HSE06 gives the In6SbAs2P3 (10-10) surface (P31m) (d_slab = 6.5 Å) a theoretical band gap E_g of 1.5 eV.
PBE0@PBE gives orthorhombic tridymite (SiO2) (C2221) a theoretical min. direct gap of 8.155 eV. When SiO2 (P42/mnm) is measured, the optical gap is 8.75 eV (single crystal, 290 K, optical absorption threshold).